First-principles data

[WC] MgHgSe2 (P3m1): shear modulus (VRH average) = 12.07 GPa, polycrystalline Young's modulus (Hill) = 33.42 GPa, second-order elastic constant C11 = 67.01 GPa, second-order elastic constant C12 = 43.81 GPa, second-order elastic constant C13 = 36.22 GPa
[GGA-PBEsol] tetragonal Mg2CdWTe6 (I4/m): average DOS within approximately ±0.2 eV of the Fermi level = 0.690 states/eV per atom, total energy with respect to the Imm2 structure = 110.6 meV atom⁻¹
[GGA-PBEsol] AlInAsSb (Pmm2): lowest Γ-point phonon frequency excluding acoustic modes (imaginary reported as negative) = 53.62 cm⁻¹
[GGA-PBEsol] rhombohedral BiGaO3 (R3c), ε_biax = -2.25% in the (0001) plane, all other strains zero: average nearest-neighbor distance = 1.998 Å, min. Bi–1NN distance = 2.328 Å, longest Bi bond length in the first coordination shell = 2.412 Å
[GGA-PBEsol] Cu3Au-type MnNi3: net magnetic moment μ = 1.13 μ_B/atom; vs experimental value: saturation moment per atom 1.1 μB (Cu3Au(L1_2) type, ordered, extrapolated to 0 K, highest reported value)
[PET-MAD-S 1.6 (machine-learned potential)] orthorhombic MoO3 (Pna2_1), +2.25% shear deformation between [001] and [010]: total energy per atom referenced to zero strain = 1.191 meV atom⁻¹, shear stress = 1.236 GPa
[SevenNet-l3i5 (machine-learned potential)] tetragonal Ga2Ru (P4/mmm): shear modulus (VRH average) = 44.53 GPa, polycrystalline Young's modulus (Hill) = 120.1 GPa, second-order elastic constant C11 = 228.7 GPa, second-order elastic constant C12 = 44.55 GPa, second-order elastic constant C13 = 104.9 GPa, second-order elastic constant C33 = 241.2 GPa
[PET-OMat-S (machine-learned potential)] Ba4BiSb (I4mm), -2% biaxial strain in the (001) plane: total energy per atom referenced to zero strain = 4.570 meV atom⁻¹, direction-averaged in-plane stress σip (positive for tension) = -0.858 GPa
[GLLB-SC] tetragonal CdO (P4_2/mnm): me* = 0.16 m_0; vs experimental value: CdO (Fm-3m): electron mass 0.3 m_e
[PET-OMAD-S (machine-learned potential)] Y2CdS4 thiospinel, +1% equibiaxial strain in (001): V/N = 24.8 Å³ per atom
[LDA] monoclinic ScGa2AlO6 (Cm), +1.5% equibiaxial strain in (100) (remark: doubtful): reciprocal of the direction-averaged inverse hole effective mass = 2.694 m_0
[EAM (force field)] orthorhombic CoPt3Cu3 (Imm2), +2.25% equibiaxial strain in (001): total energy per atom referenced to zero strain = 10.74 meV atom⁻¹, direction-averaged in-plane stress σip (positive for tension) = 5.910 GPa
[GGA-PBEsol] wurtzite CdS (P63mc) (remark: without LO-TO splitting): top zone-centre optical mode = 295 cm⁻¹; vs experimental value: CdS (F-43m): highest zone-centre phonon 246 cm⁻¹ (film, 4.1 nm, 100 K, in situ resonant Raman)
[LDA] monoclinic AgGaSSe (Pm), -0.75% equibiaxial strain in (010) (remark: doubtful): average DOS within approximately ±0.2 eV of the Fermi level = 0.355 states/eV per atom
[r²SCAN] MoO2, freestanding sheet: valence band maximum below the vacuum level = 6.89 eV
[CHGNet 0.3.0 (machine-learned potential)] rhombohedral Zn2SnSiO6 (R3), +3.38% shear deformation between [0001] and [1-100]: total energy per atom referenced to zero strain = 2.291 meV atom⁻¹, shear stress = 2.113 GPa